First-principles data

InAuSb<sub>2</sub> (No. 156) was studied in DFT-LDA, where its E<sub>f</sub> equals 0.1 eV/atom.
ZrTiW (No. 74) was studied in PET-OMat-S (machine-learned potential), where its incompressibility equals 140 GPa.
Within MACE-MPA-0 (machine-learned potential), Ta<sub>5</sub>NbC<sub>2</sub>N<sub>4</sub> (No. 38) is found to have a wavenumber of the lowest-lying optical phonon at the Brillouin zone centre (negative if imaginary) of 53.44 cm^-1.
PtAu<sub>3</sub> (No. 12) was studied in HISS+SOC, where its density of states within about 0.2 eV of the Fermi energy equals 0.295 states/eV per atom and its Fermi-surface average of v<sub>F</sub> equals 9.348 10⁵ m/s.
Within HSE06 hybrid DFT, Hf<sub>2</sub>FeCoAl<sub>8</sub> (No. 139) is found to have a wavenumber of the lowest-lying optical phonon at the Brillouin zone centre (negative if imaginary) of 109.2 cm^-1.
Within DFT (PBEsol), LaY3Se8 (Cm) is found to have a m<sub>h</sub>* (harmonic average over directions) of 0.919 m_e, a Hill-averaged shear modulus G<sub>H</sub> of 19.92 GPa, a VRH-averaged elastic modulus E of 53.94 GPa, a highest Gamma-point phonon wavenumber of the calculated cell of 272.7 cm^-1, a Poisson's ratio (Hill) of 0.354 and a v<sub>L</sub> (polycrystal) of 4.036 km/s.
Within SCAN, SnGe<sub>4</sub>C (No. 156) is found to have an E<sub>f</sub> of 0.5 eV/atom.
Within r2SCAN meta-GGA, GaAl<sub>2</sub>N<sub>3</sub> (No. 139) ((001) plane strained biaxially by -2.4%) is found to have a cell parameter a of 2.831 Å, a c-axis lattice parameter of 12.60 Å, a density ρ of 5.452 g/cc, an average nearest-neighbor distance ⟨d<sub>NN</sub>⟩ of 2.002 Å, a distance from aluminum to the closest atom in its first coordination shell of 2.002 Å and a largest Al–ligand distance in the first coordination shell of 2.119 Å.
HgZn<sub>2</sub>Se<sub>3</sub> (No. 5) was studied in r2SCAN+D3(BJ) (remark: doubtful: it includes the strain energy of another functional's geometry), where its E<sub>f</sub> equals -0.5 eV/atom.
Within SOGGA11, SrSiSn3 (Fmm2) (remark: doubtful) is found to have a density of states within about 0.2 eV of the Fermi energy of 0.385 states/eV per atom.
AgInSe<sub>2</sub> (silver indium selenide) (No. 166) (-0.75% [1-100] uniaxial strain) was studied in DFT (PBEsol), where its volume per atom equals 22 Å3/atom. In the lab, unstrained AgInSe2 (I-42d) shows a volume of 27.00 Å³/atom (diffraction).
Ag2Al2STeSe2 (C2) (+0.5% biaxial strain in the (001) plane) was studied in PBEsol+D3(BJ), where its calculated band gap equals 1.2 eV.
Within vdW-DF2, YCu<sub>4</sub>Ga (No. 65) is found to have a density of states within about 0.2 eV of the Fermi energy of 0.454 states/eV per atom.
K<sub>3</sub>Sc<sub>2</sub>AlSb<sub>3</sub>H<sub>3</sub> (No. 146) was studied in DFT (PBEsol), where its low-frequency dielectric constant equals 11.
Within DFT (PBEsol), BaSrCaFeS6 (F-43m) is found to have an E<sub>f</sub> of -1.2 eV/atom.
Within BEEF-vdW, Mg<sub>3</sub>P<sub>2</sub> (magnesium phosphide) (No. 164) is found to have an electron effective mass m* of 0.35 m_e.
Al<sub>3</sub>N<sub>2</sub>P (No. 44) (+1.6% biaxial strain in (001), no Poisson relaxation) was studied in r2SCAN meta-GGA, where its average nearest-neighbor distance ⟨d<sub>NN</sub>⟩ equals 1.989 Å, its distance from aluminum to the closest atom in its first coordination shell equals 1.922 Å and its largest Al–ligand distance in the first coordination shell equals 1.978 Å.
TiMoSi<sub>3</sub>C<sub>5</sub> (No. 156) ((0001) plane strained biaxially by +2%) was studied in LDA (VWN), where its density of states within about 0.2 eV of the Fermi energy equals 0.325 states/eV per atom.
Within DFT-LDA, NiPd<sub>3</sub>Zn<sub>4</sub>As<sub>4</sub> (No. 215) is found to have a volume per atom of 16 Å3/atom.
InAl<sub>5</sub>P<sub>4</sub>As<sub>2</sub> (No. 156) was studied in DFT (PBEsol), where its E<sub>f</sub> equals -0.5 eV/atom.
AlGa<sub>4</sub>As<sub>5</sub> (No. 160) was studied in PET-OMat-S (machine-learned potential) (remark: without LO-TO splitting), where its maximum zone-center phonon frequency (no LO-TO splitting) equals 357 cm^-1.
Within r2SCAN+D3(BJ), CsNa2SbO4 (I-42m) is found to have a low-frequency dielectric constant of 6.
Sr<sub>2</sub>YScPt<sub>4</sub>Zn<sub>2</sub> (No. 21) was studied in AM05, where its density of states within about 0.4 eV of the Fermi energy equals 0.516 states/eV per atom and its formation energy referenced to the I-4m2 phases of SrScPt<sub>2</sub>Zn and SrYPt<sub>2</sub>Zn equals 1.206 meV/atom.
Mn<sub>2</sub>CoSn (No. 216) ((111) plane strained biaxially by -1%) was studied in DFT (PBEsol) (remark: doubtful), where its wavenumber of the lowest-lying optical phonon at the Brillouin zone centre (negative if imaginary) equals 191.1 cm^-1.